DFT results

Formula & Symmetry & System & Theory & Remark & Result & measured \\
\hline
wurtzite InP & No. 186 & - & HSE06 & - & calculated E$_g$^dir 1.112 eV & InP (P63mc): band gap 1.42 eV (nanostructure, 300 K, photoluminescence) \\
CdZnCl4 & C2/m & +4.5% shear strain between [010] and [001] & PBE+D3(BJ) & - & energy relative to the unstrained structure 2.999 meV/atom; stress in shear 0.928 GPa & - \\
NbZr2N3 & P-3m1 & - & PBE & - & electronic DOS in a window of about ±0.2 eV centered on the Fermi energy 0.385 states/eV per atom & - \\
Ni$_2$PtFe & No. 10 & +2.25% biaxial strain in the (010) plane & PBEsol & - & atomic volume 12 Å³ per atom & - \\
Mg3SSeTe & P3m1, trigonal & - & r²SCAN & - & atomic volume 27 Å³ per atom & - \\
NaTi2O3 & P-3m1 & -3.6% uniaxial strain along [11-20] & MACE-MPA-0 (machine-learned potential) & - & atomic volume 10 Å³ per atom & - \\
ZrCu & No. 166 & - & PBE & doubtful: it includes the strain energy of another functional's geometry & ΔH$_f$ 0.2 eV/atom & - \\
ReMo$_2$S$_5$Se & No. 156 & - & PBE+D3(BJ) & - & atomic volume 18 Å³ per atom & - \\
ordered MoS$_{0.5}$SeTe$_{0.5}$ & No. 156 & - & PBE0@PBE & - & calculated E$_g$^dir 1.989 eV & - \\
FeVSrO$_4$ & No. 8 & - & PBE+U & - & lattice constant a 19.16 Å; lattice parameter b 8.196 Å; c-axis lattice parameter 5.391 Å; ∠(a, c) of the conventional cell 90.00 deg & - \\
Zn4SnGeSi2N8 & P1 & -3% biaxial strain in the (001) plane, other dimensions held & PET-OMat-S (machine-learned potential) & - & energy relative to the unstrained structure 27.53 meV/atom; average in-plane normal stress (+ tensile, − compressive) -13.37 GPa & - \\
Nb$_3$Ta$_2$C$_2$N$_3$ & No. 38 & - & rev-vdW-DF2 & doubtful: it includes the strain energy of another functional's geometry & ΔH$_f$ -1.0 eV/atom & - \\
NbHfN$_2$ & No. 187 & - & SevenNet-l3i5 (machine-learned potential) & - & C44 116.4 GPa; ν$_H$ 0.276; longitudinal wave speed c$_L$ in a polycrystal 6.230 km s⁻¹; aggregate shear-wave velocity V$_S$ 3.463 km s⁻¹; elastic Debye temperature θ$_D$ 510.1 K & - \\
GeO$_2$ & No. 96 & - & PBE+D3(BJ) & - & calculated E$_g$^dir 3.135 eV & GeO2 (rutile, P42/mnm): band gap 4.68 eV (10 K, optical absorption) \\
ordered GaP$_{0.8}$As$_{0.2}$ & No. 119 & - & SevenNet-0 (machine-learned potential) & - & incompressibility 70 GPa & - \\
HfMgCaGe$_2$ & No. 65 & +2% biaxial strain in the (001) plane, other dimensions held & MACE-MPA-0 (machine-learned potential) & - & energy relative to the unstrained structure 8.310 meV/atom; average in-plane normal stress (+ tensile, − compressive) 3.017 GPa & - \\